{"compound": "GaZnTi", "space_group": "P63/mmc", "method": "SOGGA", "atomic volume [Å3/atom]": 15}
{"compound": "Cu3Ni4Mn", "space_group": "P4/mmm", "method": "GGA-PBEsol", "atomic volume [Å3/atom]": 11}
{"compound": "MoSi2-type AlAu2", "space_group": "I4/mmm", "method": "r²SCAN+SOC", "atomic volume [Å3/atom]": 16}
{"compound": "GeSe2", "space_group": "I-42d", "method": "SCAN", "atomic volume [Å3/atom]": 28}
{"compound": "Pb2Mg2Sn2Te3Se3", "space_group": "Pc", "system": "2 + 2 superlattice", "method": "GGA-PBEsol", "atomic volume [Å3/atom]": 28}
{"compound": "BiCdSrH", "space_group": "P4/nmm", "method": "PET-OMAD-S (machine-learned potential)", "atomic volume [Å3/atom]": 23}
{"compound": "MgCa2Ba", "space_group": "P4mm", "method": "GGA-PBEsol", "atomic volume [Å3/atom]": 40}
{"compound": "WMnO4", "space_group": "Cmcm", "method": "r²SCAN", "remark": "not the ground state", "atomic volume [Å3/atom]": 14, "experimental value": "WMnO4 (P2/c): volume = 11.58 Å³/atom (diffraction)"}
{"compound": "SiTe2", "space_group": "Pa-3", "method": "GGA-PBEsol", "atomic volume [Å3/atom]": 25}
{"compound": "SnMg2SiN4", "space_group": "Pm", "system": "superlattice with 2/2 periodicity", "method": "SCAN", "atomic volume [Å3/atom]": 12}
{"compound": "TaSeS", "space_group": "R3m", "system": "2 + 2 superlattice", "method": "LDA", "atomic volume [Å3/atom]": 19}
{"compound": "Hf2IrPdSi2", "space_group": "P21/c", "system": "2 + 2 superlattice", "method": "r²SCAN", "atomic volume [Å3/atom]": 16}
{"compound": "Co4Pd", "space_group": "Immm", "method": "GGA-PBEsol", "atomic volume [Å3/atom]": 11}
{"compound": "Cu2Co8WTa", "space_group": "P-4m2", "system": "superlattice with 1/1 periodicity", "method": "r²SCAN", "remark": "doubtful: a missing or small moment may come from starting with too little spin, or none", "atomic volume [Å3/atom]": 11}
{"compound": "ZrPdPtGe2", "space_group": "I-4m2", "method": "BEEF-vdW", "atomic volume [Å3/atom]": 18}
{"compound": "Hf2CrCd", "space_group": "P4/mmm", "method": "MACE-MPA-0 (machine-learned potential)", "atomic volume [Å3/atom]": 19}
{"compound": "PdVTa", "space_group": "P4mm", "system": "superlattice with 1/1 periodicity", "method": "PET-OMat-S (machine-learned potential)", "atomic volume [Å3/atom]": 16}
{"compound": "SnCr3", "space_group": "Pm-3n", "method": "GGA-PBEsol", "atomic volume [Å3/atom]": 13}
{"compound": "InNb2Ta", "space_group": "P2/c", "system": "superlattice with 2/2 periodicity", "method": "GGA-PBEsol", "atomic volume [Å3/atom]": 19}
{"compound": "SrLaNO", "space_group": "R3m", "method": "HSE", "atomic volume [Å3/atom]": 18}
{"compound": "Pd2MgSrSi2", "space_group": "P-3m1", "method": "SevenNet-0 (machine-learned potential)", "atomic volume [Å3/atom]": 20}
{"compound": "TiZrSe4", "space_group": "C2/m", "method": "rVV10", "atomic volume [Å3/atom]": 24, "experimental value": "TiZrSe4 (P2/m): volume = 23.13 Å³/atom (diffraction)"}
{"compound": "CV2", "space_group": "P-3m1", "method": "AM05", "atomic volume [Å3/atom]": 11, "experimental value": "CV2 (Pbcn): volume = 10.99 Å³/atom (diffraction)"}
{"compound": "Ga8La2MgCa", "space_group": "P-4m2", "system": "superlattice with 1/1 periodicity", "method": "r²SCAN+SOC", "atomic volume [Å3/atom]": 21}